HSE06 predicts that B1 beryllium monoxide has a computed band gap of 10.37 eV. Experiment gives BeO (wurtzite, P63mc) a band gap of 10.5 eV (approximate value).
AM05 predicts that HgLiRbTe2 [I-4m2] has a computed band gap of 0.88 eV.
LAK gives Co8W2NbTa [P3m1] a computed band gap of 0.00 eV.
r2SCAN predicts that PbPtSr [P-6m2] has a computed band gap of 0.00 eV.
PBEsol gives C14H18Br2At2N2 [P-1] (under uniaxial strain of +1.5% in the [100] direction) a computed band gap of 2.41 eV.
B3LYP predicts that SbNS2F6 [C2/m] (under 1 GPa) has a computed band gap of 3.91 eV.
WC gives RhAgSe2 [R-3m] (with the lattice vectors of NaRhSe2) a computed band gap of 0.00 eV.
HSE06 predicts that Ga6Ni2Co3Rh [I4/mmm] (with the lattice vectors of RhCo3Ni2Al6) has a computed band gap of 0.00 eV.
RS-DDH gives CsBrF2 [R-3m] a computed band gap of 7.50 eV.
BLYP gives RhCsRb2F6 [Fm-3m] a computed band gap of 2.35 eV.
HSE06 gives SnZnCl6 [R-3] a computed band gap of 3.19 eV.
BEEF-vdW predicts that Mg4BaGeSi2 [P4/mmm] has a computed band gap of 0.00 eV.
HSEsol predicts that Ni2Pd2Hf3P4 [Pm] has a computed band gap of 0.00 eV.
HSE06 gives Al10NiCo3Ti2 [Amm2] (+1.6% strain along [010], no Poisson relaxation) a computed band gap of 0.00 eV.
HSE06 predicts that wurtzite ZnSe [P63mc] has a computed band gap of 2.38 eV. Measurements on ZnSe (P63mc) find a band gap of 2.83 eV (wurtzite, 300 K, direct).
HSE06 gives NiMnSe2O8 [P-3m1] (remark: not the ground state; doubtful: two programs disagree under PBEsol) a computed band gap of 4.15 eV.
PBEsol gives GaPd2Ti2Sb [Pmm2] (remark: doubtful: it relaxed to a cell whose proportions differ from the given one's by over 8%) a computed band gap of 0.36 eV.
SCAN+rVV10 predicts that Sn4Mo3ReW4 [Amm2] (biaxially strained by +1.5% in the (100) plane) has a computed band gap of 0.00 eV.
PBEsol predicts that Ba2Ge2AsP3 [C2] (under uniaxial strain of +0.8% in the [001] direction) has a computed band gap of 0.24 eV.
HSE06 predicts that Sn3MoS4Se4 [Pm] has a computed band gap of 0.00 eV.
HSE06 predicts that AuGaSe2 [C2/m] (on the lattice of AuAlSe2) has a computed band gap of 0.88 eV.
MN15 predicts that SrAs2Se3S [P1] (P1 order with 54% unlike pairs) has a computed band gap of 3.22 eV.
HSE06 gives Zn2Au2Ba3P4 [P-3m1] (under 2 GPa) a computed band gap of 0.00 eV.
B1WC gives Al3In2As4P [I-4m2] a computed band gap of 1.78 eV.
HSE06 predicts that boron nitride [F-43m] (under +2.4% shear between [110] and [001]) has a computed band gap of 5.74 eV. Experimentally, unstrained BN (zincblende, F-43m) has a band gap of 6.4 eV (300 K, indirect).
PBEsol gives Al3Mn3SiGe2 [Amm2] a computed band gap of 0.36 eV.
rev-vdW-DF2 predicts that Bi3Pd8Sr4Sb [Fmm2] has a computed band gap of 0.00 eV.
r2SCAN gives Cu6In2BiSb [P-6m2] a computed band gap of 0.00 eV.
MS0 gives IrCo7 [I4/mmm] a computed band gap of 0.00 eV.
HSE06 gives Ta2Mn3Al [P4/mmm] a computed band gap of 0.00 eV.
r2SCAN gives GaCoRuV [F-43m] a computed band gap of 0.00 eV.
PBEsol gives β-CuCNS [R3m] (-3% biaxial strain in the (10-10) plane) a computed band gap of 1.96 eV. Measurements on unstrained CuCNS (beta, hexagonal (rhombohedral), R3m) find a band gap of 3.6 eV (powder, UV-visible absorption).